DFT results

Within r2SCAN, Na$_2$Hf$_2$Bi$_2$O (space group I4/mmm, no. 139) is found to have an E$_f$ of -1.10 eV/atom.
Ba$_2$CuO$_3$ (space group Immm, no. 71) was studied in r2SCAN, where its E$_f$ equals -2.19 eV/atom.
BaCaBe$_4$N$_4$ (space group P4/mcc, no. 124) was studied in r2SCAN+rVV10, where its bulk elastic modulus equals 111 GPa.
Within HSE06, NaMn2HO2 (space group Imm2) is found to have a calculated smallest direct band-gap energy E$_g$,dir of 3.50 eV.
Within r2SCAN, La2Pt3Zn14 (space group R-3m) is found to have an E$_f$ of -0.48 eV/atom.
Ni$_2$PtO$_6$ (space group P$\bar{3}$1m, no. 162) was studied in HSE06, where its calculated electronic band gap equals 2.09 eV.
Within r2SCAN+U, MnFeRe2O8 (space group P-1) is found to have a V/N of 11.3 A^3/atom.
Within r2SCAN+U, Sr$_2$Co$_2$O$_5$ (space group Pbam, no. 55) is found to have a V/N of 12.6 A^3/atom. In the lab, Sr2Co2O5 (Ima2) shows a volume of 13.36 Å³/atom (diffraction).
CrPdPt (space group P4mm, no. 99) was studied in PBE, where its V/N equals 14.6 A^3/atom.
SrC6 (space group P63/mmc) was studied in r2SCAN, where its bulk elastic modulus equals 143 GPa.
CeVO4 (space group I41/amd) was studied in PBE, where its V/N equals 14.7 A^3/atom. Experimentally, it has a volume of 14.73 Å³/atom (diffraction).
Hf$_4$Mo$_3$Al$_5$ (space group P$\bar{6}$m2, no. 187) was studied in r2SCAN, where its E$_f$ equals -0.41 eV/atom.
Within r2SCAN+rVV10, Rb2CuBeCl6 (space group P21/m) is found to have a magnetic moment per atom of 0.00 μB per atom.
Within r2SCAN+rVV10, RuIrF$_8$ (space group C2, no. 5) is found to have a density ρ of 5.96 g/cc and an E$_{coh}$ of 3.90 eV/atom.
CsCrCl3 (space group C2/c) was studied in r2SCAN+U, where its maximum local moment m$_{max}$ equals 3.43 Bohr magnetons, its magnetic polarization J equals 0.00 T and its magnetic energy difference ΔE = E$_{other}$ − E$_{FM}$ (lowest-energy other order) equals -36 meV per magnetic atom. In the lab, CsCrCl3 (phase not stated) shows an ordered moment of 3.2 μB (for Cr, neutron diffraction).
Within PBE, ScBeGe (space group P63/mmc) is found to have a magnetic moment per atom of 0.00 μB per atom.
dolomite-type SrSn(BO$_3$)$_2$ (temperature: 1200) was studied in PET-MAD corrected by r2SCAN, where its average coefficient of linear thermal expansion between 300 K and 1200 K from MD simulations using a DFT-corrected machine-learning potential equals 8.2 10⁻⁶/K, its difference between the largest and smallest axial thermal expansion coefficients over 300–1200 K from molecular dynamics with a DFT-corrected potential equals 3.2 10⁻⁶/K and its magnitude of the mean linear thermal expansion coefficient from 300 to 1200 K equals 8.2 10⁻⁶/K.
CrMoO3F3 (space group R3) was studied in r2SCAN+U, where its E$_f$ equals -2.48 eV/atom.
Within r2SCAN, HfIr (space group P2$_1$/m, no. 11) is found to have a density ρ of 17.45 g/cc, a decomposition energy (negative if stable) of 50 meV per atom, an E$_{coh}$ of 7.75 eV/atom and an electronic DOS g(E$_F$) of 0.42 per eV per atom.
BaGdScO$_4$ (space group Cmcm, no. 63) was studied in r2SCAN, where its density ρ equals 6.48 g/cc, its decomposition energy (negative if stable) equals -19 meV per atom and its E$_{coh}$ equals 6.63 eV/atom.
YB$_2$C$_2$ (space group P4/mbm, no. 127) was studied in r2SCAN, where its density ρ equals 4.39 g/cc, its decomposition energy (negative if stable) equals -48 meV per atom, its E$_{coh}$ equals 6.88 eV/atom and its electronic DOS g(E$_F$) equals 0.18 per eV per atom.
Within r2SCAN+U, Li$_4$CoFe$_3$O$_8$ (space group Pm, no. 6) is found to have a maximum local moment m$_{max}$ of 3.72 Bohr magnetons, a magnetic polarization J of 0.07 T and a magnetic energy difference ΔE = E$_{other}$ − E$_{FM}$ (lowest-energy other order) of -230 meV per magnetic atom.
ZrOSe (space group P4/nmm, no. 129) was studied in HSE06, where its calculated electronic band gap equals 1.33 eV.
ZnGeF6 (space group R-3) was studied in DD-RSH-CAM with spin-orbit coupling, where its calculated smallest vertical gap relative to the band gap E$_g$, both from DD-RSH-CAM equals 0.00 eV.
Within r2SCAN, SrPd2AuGa2 (space group Imma) is found to have a magnetic moment per atom of 0.00 μB per atom.
RbMnCl4 (space group Cm) was studied in r2SCAN+U, where its V/N equals 29.8 A^3/atom.
Within r2SCAN, CuCoMnO4 (space group Imma) is found to have a V/N of 9.6 A^3/atom.
HgAu$_2$SeS (space group Cm, no. 8) was studied in HSE06, where its calculated smallest direct band-gap energy E$_g$,dir equals 1.75 eV.
NiMn2Cl6 (space group P-1) was studied in r2SCAN+U, where its density ρ equals 3.25 g/cc.
Within r2SCAN, MnNiAs (space group P-62m) is found to have a V/N of 13.7 A^3/atom.
Within PBE, TiNi$_4$Zn$_3$ (space group Im$\bar{3}$m, no. 229) is found to have a density ρ of 7.99 g/cc, a decomposition energy (negative if stable) of 85 meV per atom, an E$_{coh}$ of 3.70 eV/atom and an electronic DOS g(E$_F$) of 0.81 per eV per atom.
BaLa$_2$MnS$_5$ (space group I4/mcm, no. 140) was studied in r2SCAN, where its V/N equals 24.7 A^3/atom. When it is measured, the volume is 24.61 Å³/atom (diffraction).